Simulation summary

## Mg2TiSiO6 (R3)
rigid-ion Morse (force field) results
transverse speed of sound in a polycrystal: 4.624 km/s
elastic Debye temperature: 716.6 K

## ZrW3Al2C2 (P3m1)
PET-OMat-S (machine-learned potential) results
formation energy: -0.21 eV/atom

## Cu4BrCl3 (P-43m)
PBE results
longitudinal speed of sound in a polycrystal: 3.747 km/s
transverse speed of sound in a polycrystal: 1.600 km/s
elastic Debye temperature: 195.7 K

## Fe3Ag (Pm-3m)
PBEsol results
bulk modulus: 179 GPa

## MgPb3Se4 (Pm-3m)
PET-OMAD-S (machine-learned potential) results
formation energy: -0.64 eV/atom

## germanium triphosphide (GeP3) (R-3m), lattice fixed to that of SnP3
LDA (VWN) results
density of states within about 0.2 eV of the Fermi level: 0.251 states/eV per atom

## rutile MgF2 (P42/mnm), at 4 GPa
PBEsol results
mean electron effective mass: 0.53 m_e

## In2PAs (P3m1)
PET-OMAD-S (machine-learned potential) results
volume: 26.8 Å³/atom

## wurtzite boron phosphide, at 3 GPa
LDA results
lowest optical phonon at the zone centre (negative if imaginary): 212.2 cm⁻¹

## HfWCN (P3m1)
PBEsol results
bulk modulus: 311 GPa

## 1T-palladium ditelluride, -1.2% (0001) biaxial strain
RPBE results
volume: 25.7 Å³/atom
measured: unstrained PdTe2 (P-3m1): volume = 23.90 Å³/atom (113 K, diffraction)

## AlBAs2 (P-4m2), +1% (001) biaxial strain
PBEsol results
bulk modulus: 91 GPa

## TiWAlC (P63mc)
r2SCAN results
volume: 13.3 Å³/atom

## MoSiC2 (P-4m2)
r2SCAN results
density: 5.288 g/cm³
mean distance to the nearest neighbour: 1.931 Å
lattice constant a: 3.146 Å
lattice constant c: 9.394 Å
mean distance from the Mo site to its 4 nearest neighbours: 2.028 Å

## BaMg4 (I4/mmm)
PBEsol results
phonon-limited resistivity at 300 K: 25.3 μΩ cm

## indium (In) (I4/mmm), uniaxial ε_[100] = +3%, ε_⊥ = 0
PBEsol results
calculated band gap: 0.00 eV
measured: unstrained In (I4/mmm): band gap = 0 eV (a metal, no gap)

## beryllium (Be) (P63/mmc), at 2.5 GPa
r2SCAN results
volume: 7.7 Å³/atom
measured: Be (P63/mmc) at ambient pressure: volume = 8.11 Å³/atom (diffraction)

## CaCdC2O6 (R-3), lattice fixed to that of CaMgC2O6
PBE results
mean electron effective mass: 1.08 m_e

## B2PSb (R3m), +3% uniaxial deformation along [0001]
PBEsol on HSE06 bands + spin-orbit coupling results
electron mobility at 300 K (mean over directions): 397.2 cm²/(V s)
electron mobility at 300 K (along the stress): 561.2 cm²/(V s)
electron mobility at 300 K (across the stress, on average): 315.3 cm²/(V s)

## GaAlAs2 (P3m1), at 8 GPa
HSE06 results
calculated band gap: 1.88 eV

## alpha-hafnium, -2% (0001) biaxial strain
PBEsol results
resistivity times mean free path, ρλ (in the basal plane): 15.99 10⁻¹⁶ Ω m²
resistivity times mean free path, ρλ (along c): 10.81 10⁻¹⁶ Ω m²
energy relative to the unstrained cell: 12.19 meV/atom
mean in-plane stress, positive in tension: -4.519 GPa

## Mo3Ag (Pm-3m)
PBE results
formation energy: 0.41 eV/atom

## L12 LuPt3 (Pm-3m)
PBEsol results
volume: 16.3 Å³/atom
measured: volume = 16.33 Å³/atom (diffraction)

## CdZnS2 (P-4m2)
RPBE results
hole mass (harmonic mean over directions): 0.348 m_e